Q: What does MACE-MPA-0 (machine-learned potential) give for Ba2Tl2O5 (space group No. 46) (remark: without LO-TO splitting)?
A: The highest phonon wavenumber at q = 0 (without LO–TO splitting) is 494 cm⁻¹.

Q: What does LDA+SOC give for HgMnTe2 (space group No. 156) (cell parameters taken from HgZnTe2)?
A: The magnetization M is 1.20 μB/atom.

Task: estimate the PBEsol+DMFT result for CrTi2MoN4 (space group No. 160).
Answer: max. long-lived d moment (PM state) 2.290 μ_B and maximum equal-time d-shell moment 2.679 μ_B

Task: estimate the HSE06 hybrid DFT result for Ti3VO8 (space group No. 71) (ε_biax = -0.75% in the (100) plane).
Answer: calculated E_g 2.40 eV

Task: estimate the DFT (PBEsol) result for CaC2 (space group No. 139) ((001) plane strained biaxially by +4.5%, remaining dimensions unchanged).
Answer: hole effective mass (harmonic mean over directions) 2.159 mₑ, strain energy 22.07 meV atom⁻¹ and mean in-plane normal stress in the tension-positive convention 4.610 GPa

Q: What does rev-vdW-DF2 give for SnAu2H8 (space group P-1) (-1.6% uniaxial strain along [100])?
A: The strain energy is 0.423 meV atom⁻¹ and the σ_uniaxial (tensile > 0) is -0.489 GPa.

Task: estimate the rev-vdW-DF2 result for Sc2GeAt2 (space group No. 166) (ε_biax = -1% in the (0001) plane).
Answer: cell volume per atom 29.1 Å3/atom

Q: What does SCAN give for columbite-type SnO2 (ε_biax = -4.5% in the (100) plane)?
A: The calculated E_g is 2.18 eV.
Experimentally, SnO2 (Pbcn) has a band gap of 3.74 eV (film, optical transmission).

Task: estimate the DFT (PBEsol) result for V2Pt3Zn (space group No. 123).
Answer: E_f -0.59 eV per atom

Q: What does SevenNet-l3i5 (machine-learned potential) give for PdNi2Co2In (space group No. 156)?
A: The stiffness matrix element C11 is 235.5 GPa, the stiffness matrix element C12 is 129.1 GPa, the stiffness matrix element C13 is 82.46 GPa, the stiffness matrix element C33 is 234.4 GPa and the stiffness matrix element C44 is 21.79 GPa.

Task: estimate the DFT (PBEsol) result for Y3Pd2Mg7 (space group No. 166).
Answer: cell volume per atom 22.5 Å3/atom

Task: estimate the rVV10 result for C2H8N2 (space group P21/c) (at 4 GPa).
Answer: calculated direct gap E_g,dir 4.458 eV

Task: estimate the r2SCAN-L result for chalcopyrite LiGaSe2 (remark: doubtful: it includes the strain energy of another functional's geometry).
Answer: E_f -1.01 eV per atom

Q: What does HSE06 hybrid DFT give for Ti2Ni4ZnAl (space group No. 164) (-3.6% strain applied along the [1-100] axis)?
A: The cell volume per atom is 12.9 Å3/atom.

Task: estimate the HSE12s result for VPtS2Se2 (space group Pm).
Answer: calculated E_g 0.00 eV

Task: estimate the rVV10 result for Sb5Se2 (space group No. 139).
Answer: lowest optical-branch frequency at the BZ center (negative for an imaginary mode) -79.80 cm⁻¹

Task: estimate the r2SCAN meta-GGA result for TaWGe (space group No. 189).
Answer: DOS near E_F (about ±0.2 eV) 0.302 states/eV per atom

Task: estimate the r2SCAN meta-GGA result for BaEr2MnO5 (space group No. 71).
Answer: DOS near E_F (about ±0.2 eV) 0.631 states/eV per atom, spin polarisation near the Fermi level -81.08 % and largest local magnetic moment (spin contribution) 3.615 μ_B

Q: What does MEAM (force field) give for γ-Fe (-0.5% strain applied along the [110] axis)?
A: The cell volume per atom is 11.7 Å3/atom.
In the lab, unstrained Fe (Fm-3m) shows a volume of 11.58 Å³/atom (diffraction).

Q: What does r2SCAN meta-GGA give for SnPtO4 (space group Cmmm) (+1.5% biaxial strain in the (100) plane)?
A: The cell volume per atom is 11.8 Å3/atom.

Q: What does DFT-LDA give for Sn3Pb3S2Te4 (space group No. 6) ([100] axis strained by +1%, remaining dimensions unchanged) (remark: doubtful: the gap is so narrow that the bands may be crossed or inverted)?
A: The calculated E_g is 0.09 eV.

Q: What does PET-OMat-S (machine-learned potential) give for Ag2CuInS4 (space group I-42m)?
A: The E_f is -0.23 eV per atom.

Task: estimate the r2SCAN+rVV10 result for GeSnSSe3 (space group Cm) (on the lattice of TiSnSSe3).
Answer: mean NN distance 2.557 Å and average distance from the Ge site to its 6 nearest neighbors 2.550 Å

Task: estimate the DFT (PBEsol) result for SrPbIn2Al2Te8 (space group No. 89).
Answer: bulk modulus K 27 GPa